Computed values

Sn2SiGe3N8 (Pm); DFT-r2SCAN; volume: 13.1 Å³/atom
ordered Sn0.25Ge0.25Si0.5O2 (Immm, no. 71); rigid-ion Morse (force field); volume: 9.5 Å³/atom
CdCl4Sn (C2/m, no. 12); DFT (LDA); volume: 25.2 Å³/atom
Fe8HfTaZr2 (P3m1, no. 156); PET-OMat-S (machine-learned potential); volume: 14.0 Å³/atom
CMoW (I-4m2, no. 119); DFT-PBE; volume: 12.5 Å³/atom
ordered In0.5Al0.5P0.75As0.25 (Amm2, no. 38); PET-OMAD-S (machine-learned potential); volume: 23.4 Å³/atom
ordered W0.75Mo0.25S1.5Te0.5 (Pm, no. 6); PET-OMat-S+D3(BJ) (machine-learned potential); volume: 19.5 Å³/atom
CHf (I4/mmm, no. 139); DFT-PBEsol; volume: 12.2 Å³/atom
Al3HfNi3Zr2 (Amm2, no. 38); DFT-PBEsol; volume: 15.5 Å³/atom
ordered In0.75Al0.25Te0.25Se0.75 (P3m1, no. 156); PET-MAD-S 1.6+D3(BJ) (machine-learned potential); volume: 29.4 Å³/atom
NaCl-type AlAs; DFT (LDA); volume: 18.0 Å³/atom [measured: AlAs (F-43m): volume 22.67 Å³/atom (diffraction)]
ordered Si0.25Ge0.75 (Imm2, no. 44); SevenNet-0 (machine-learned potential); volume: 22.8 Å³/atom